Computed values

compound  symmetry  case  lab value  method  volume [Å³ per atom]
rhombohedral La<sub>2</sub>ScAlO<sub>6</sub>  R-3  -  -  r2SCAN  12.1
orthorhombic YPd<sub>2</sub>Zn  Pmma  -  -  PET-OMAD-S (machine-learned potential)  18.2
hexagonal zinc telluride  P6<sub>3</sub>mc  +1% biaxial strain in the (0001) plane  unstrained ZnTe (F-43m): volume = 28.22 Å³/atom (diffraction)  PET-OMat-S (machine-learned potential)  30.0
tetragonal Y<sub>4</sub>Fe<sub>2</sub>TiO<sub>10</sub>  I4/mmm  -  -  PBE+U  12.2
orthorhombic Y<sub>3</sub>In<sub>2</sub>N<sub>5</sub>  Immm  -  -  PBEsol  13.7
tetragonal Ti<sub>2</sub>Ru<sub>2</sub>CoCuAl<sub>2</sub>  P-4m2  P-4m2 order with 67% unlike pairs  -  MACE-MPA-0 (machine-learned potential)  13.7
cubic calcium scandate  Fd-3m  -  CaSc2O4 (Pnma): volume = 11.80 Å³/atom (diffraction)  r2SCAN-L  13.3
monoclinic ordered AgAlS<sub>1.5</sub>Te<sub>0.5</sub>  C2  +1.6% uniaxial strain along [001]  -  PET-MAD-S 1.6 (machine-learned potential)  23.4